Calculated properties

- ordered InTe$_{0.5}$S$_{0.5}$ (No. 160): r2SCAN+rVV10 bulk modulus 27 GPa
- TaCrSi (No. 62), no spin: r²SCAN bulk modulus 236 GPa
- B$_8$O$_{11}$Cl$_2$ (No. 36): r2SCAN+rVV10 bulk modulus 97 GPa
- kalsilite (KAlSiO$_4$) (No. 173): r²SCAN bulk modulus 65 GPa [lab value: bulk modulus 58.6 GPa (powder, synchrotron X-ray diffraction to 6.1 GPa at room temperature)]
- VReO$_6$ (No. 1): r2SCAN+rVV10 bulk modulus 62 GPa
- Mo$_3$Hg (No. 223): r²SCAN bulk modulus 234 GPa
- thorium(IV) selenide (No. 225): r2SCAN+rVV10 bulk modulus 82 GPa
- B2 AuZn (No. 221): r²SCAN bulk modulus 137 GPa [lab value: bulk modulus 138.4 GPa (single crystal, from measured elastic constants)]